Simulation summary

Al5 Bi1 P4 [I-4, No. 82]
functional: PET-OMat-S (machine-learned potential)
K0: 70 GPa

platinum silicide [Pm-3m, No. 221], in the unit cell of CoSi
functional: DFT-PBEsol
N(E) within ~0.2 eV of EF: 0.215 states/eV per atom
Fermi-surface average of vF: 11.74 10⁵ m/s
c11: 763.0 GPa
c12: 766.3 GPa
c44: 264.3 GPa
shear modulus (VRH average): 81.74 GPa

C1 O4 Si1 [I41md, No. 109]
functional: SevenNet-l3i5 (machine-learned potential)
remark: without LO-TO splitting
highest optical phonon frequency at Γ: 2543 cm-1

wurtzite MgS [P63mc]
functional: PW91
volume per atom: 23.0 A^3/atom
observed: MgS (Fm-3m): volume 17.61 Å³/atom (diffraction)

GeBiSbSe4 [I-4m2], at 1.5 GPa
functional: DFT-PBEsol
volume change: -2.485 %

AlAsO4 [I-4], +0.8% biaxial strain in the (001) plane
functional: DFT-PBEsol
volume per atom: 16.7 A^3/atom
observed: unstrained AlAsO4 (P3121): volume 13.68 Å³/atom (diffraction)

In1 Pb1 Se2 [P4/mmm, No. 123]
functional: DFT-PBEsol
ΔHf: -0.46 eV atom⁻¹

Hf1 O6 Sr2 Zr1 [P4/mmm, No. 123]
functional: DFT-PBEsol
volume per atom: 14.0 A^3/atom

orthorhombic TiNiSi [Pnma], at 3 GPa
functional: SCAN
calculated band gap: 0.00 eV

NbS2Cl2 [C2/m], -1.2% uniaxial strain along [001]
functional: PBE+D3(BJ)
strain energy: 0.341 meV/atom
uniaxial stress (tension positive): -0.273 GPa

TeSe3 [P4/mmm], -0.8% uniaxial strain along [001]
functional: DFT-PBEsol
calculated band gap: 0.00 eV

Al5 Ga2 In1 N8 [P-42m, No. 111], -0.5% (001) biaxial strain
functional: DFT-PBE
lattice constant a: 4.498 Å
c: 9.062 Å
density: 4.540 g cm⁻³
⟨dNN⟩: 1.930 Å
shortest Al–neighbor distance in the first coordination shell: 1.902 Å
longest Al–neighbour distance in the first coordination sphere: 1.915 Å

Ge2 Hf1 O8 Zr1 [I-4m2, No. 119]
functional: DFT-PBE
remark: without LO-TO splitting
highest optical phonon frequency at Γ: 853 cm-1

FeIrMn2 [Fm-3m], +0.5% uniaxial strain along [001]
functional: DFT-PBE
volume per atom: 12.7 A^3/atom

As2 B3 Ga1 N2 [Pmm2, No. 25], at 4 gigapascals
functional: DFT-HSE06
calculated band gap: 0.75 eV

cubic perovskite rubidium manganese fluoride [Pm-3m, No. 221]
functional: DFT-PBE
remark: doubtful: it includes the strain energy of another functional's geometry
ΔHf: -2.56 eV atom⁻¹